[DFT-LDA] MoTiW2S8 [P3m1, trigonal], biaxially strained by +1.6% in the (0001) plane: volume = 17.6 Å³ per atom
[rSCAN] Cu2BiSbS2Cl4 [Amm2] (remark: doubtful: it includes the strain energy of another functional's geometry): formation energy = -0.69 eV per atom
[MACE-MPA-0 (machine-learned potential)] GaNi4Zr2Sb [P-3m1, trigonal], under uniaxial strain of -2% in the [1-100] direction: volume = 15.3 Å³ per atom
[PET-OMat-S (machine-learned potential)] Pd5VSi [P4/mmm, tetragonal], in the unit cell of TiPd5Si: bulk modulus = 157 GPa
[optB88-vdW] Pb4Po3Te [Pm-3m, cubic]: bulk modulus = 40 GPa
[HSE06+D3] C6N4 [P21/c], at 4 GPa: theoretical smallest direct gap = 2.785 eV
[r²SCAN] YUO4 [P4/mmm], +1.6% biaxial strain in the (001) plane: largest spin moment on one atom = 0.977 μB, energy relative to the unstrained cell = 9.742 meV/atom, mean in-plane stress, positive in tension = 7.545 GPa
[HISS] NiK2Cl5 [I4mm, tetragonal]: magnetic moment = 0.12 μB per atom
[SevenNet-0 (machine-learned potential)] SnAu2BaSeO3 [P1, triclinic]: formation energy = -1.10 eV per atom
[r²SCAN] Ni2PtMnW2 [P4mm, tetragonal] (remark: not the ground state): density = 14.93 g/cm³, mean distance to the nearest neighbour = 2.639 Å, lattice constant a = 2.684 Å, lattice constant c = 11.35 Å, mean distance from the Mn site to its 12 nearest neighbours = 2.739 Å
[HSE] Lu2Si2O7 [C2/m], at 1.5 GPa: lattice constant a = 6.749 Å, lattice constant b = 8.834 Å, lattice constant c = 4.716 Å, density = 6.257 g/cm³, mean distance to the nearest neighbour = 1.728 Å, shortest distance from Lu to its first shell of neighbours = 2.198 Å; vs experiment: Lu2Si2O7 (C2/m): a = 6.762, b = 8.835, c = 4.711 Å (293 K, X-ray diffraction, on the paper's own axes); Lu2Si2O7 (thortveitite type, monoclinic, C2/m) at ambient pressure: density = 6.23 g/cm³
[rVV10] C8H7NO2 [P2_1, monoclinic], under an applied pressure of 1 GPa: theoretical band gap = 2.48 eV